DFT results

SnGe2O6 [C2] was studied in PBEsol, where its energy of formation equals -1.60 eV/atom.
Within LAK, K2Ge2Br3I3 [Cm] (remark: doubtful: it includes the strain energy of another functional's geometry) is found to have an energy of formation of -1.09 eV/atom.
TaSiC2 [P3m1] was studied in SevenNet-0 (machine-learned potential), where its shear modulus (Hill average) equals 71.40 GPa, its Young's modulus (Hill average) equals 192.3 GPa, its elastic constant C11 equals 319.4 GPa, its elastic constant C12 equals 150.4 GPa, its elastic constant C13 equals 152.5 GPa and its elastic constant C33 equals 332.1 GPa.
Ba2AuSbS4 [Pmmm] was studied in PBEsol, where its volume equals 27.7 Å³/atom.
MoP (molybdenum monophosphide) [P6_3/mmc] was studied in MACE-MPA-0 (machine-learned potential), where its volume equals 14.4 Å³/atom. In the lab, MoP (P-6m2) shows a volume of 14.35 Å³/atom (diffraction).
SnWS5 [I4mm] was studied in PBEsol, where its density equals 3.710 g/cm³, its mean distance to the nearest neighbour equals 2.314 Å, its lattice constant a equals 5.917 Å, its lattice constant c equals 11.83 Å and its mean distance from the S site to its 2 nearest neighbours equals 2.569 Å.
Within PET-MAD-S 1.6 (machine-learned potential), TaNbC2 [P-6] is found to have a shear modulus (Hill average) of 146.5 GPa, a Young's modulus (Hill average) of 371.7 GPa, an elastic constant C11 of 423.7 GPa, an elastic constant C12 of 202.5 GPa, an elastic constant C13 of 135.6 GPa and an elastic constant C33 of 627.8 GPa.
Within LDA, MgCd2ZnO4 [R3m] (remark: doubtful: the gap is so narrow that the bands may be inverted) is found to have a mean electron mass of 0.07 m_e.
Within LAK, an ultrathin sheet of ZrSnS2Se2 (εxx = +2%, other strain components zero, x ∥ shortest lattice vector) (remark: doubtful) is found to have an ionization energy of 6.52 eV.
Within vdW-DF-cx, PtPdGeSi [Pm] (remark: doubtful: it includes the strain energy of another functional's geometry) is found to have an energy of formation of -0.50 eV/atom.
SnPt2S3Se3 [P3m1] was studied in PET-OMat-S+D3(BJ) (machine-learned potential) (remark: doubtful: it relaxed to a cell whose proportions differ from the given one's by over 8%), where its lowest optical phonon at the zone centre (negative if imaginary) equals 33.94 cm⁻¹.
Within PBE, Li2PbO2 [C2/c] is found to have a bulk modulus of 33 GPa.
Within PBEsol, Cu5Pt3 [P-6m2] (remark: doubtful) is found to have a density of states within about 0.2 eV of the Fermi level of 0.415 states/eV per atom.
Pb2AlTaO6 [P4/mmm] was studied in LDA, where its volume equals 11.8 Å³/atom.
Al5GaAs4Sb2 [P1] (+1% biaxial strain in the (100) plane) was studied in LDA (remark: doubtful), where its hole mass (harmonic mean over directions) equals 0.147 m_e.
An ultrathin sheet of MoReS4 was studied in r2SCAN+rVV10 (remark: doubtful: it includes the strain energy of another functional's geometry), where its energy of formation equals -0.66 eV/atom.
Within r2SCAN, Cs4CaPb3Br12 [Im-3m] is found to have a volume of 40.8 Å³/atom.
Within MACE-MPA-0 (machine-learned potential), Mg3CuO4 [Pm-3m] is found to have a bulk modulus of 162 GPa.
Li3SbO4 (lithium orthoantimonate) [I4/mmm] ((001)-plane biaxial strain: +0.8%) was studied in PBEsol, where its volume equals 9.3 Å³/atom. As measured, unstrained Li3SbO4 (P2/c) has a volume of 9.49 Å³/atom (293 K, diffraction).
Within PBE, LuSc2N3 [Immm] (+0.8% uniaxial strain along [001]) is found to have a volume of 12.3 Å³/atom.
Within HSE06@PBE, Cd5HgS5Se [P3m1] is found to have a calculated band gap of 1.35 eV.
An ultrathin sheet of FeTe (iron monotelluride) was studied in PBEsol (remark: doubtful: the cells may be in different spin or electronic states, so their differences needn't come from the stated change), where its work function equals 4.30 eV.
Within RPBE+D3, Ba2ZnAsBi [Ima2] is found to have a calculated band gap of 0.43 eV.
LiSbTe2 [R-3m] (-3% biaxial strain parallel to (0001), zero out-of-plane strain) was studied in HSE06@PBE, where its calculated smallest direct gap equals 1.184 eV.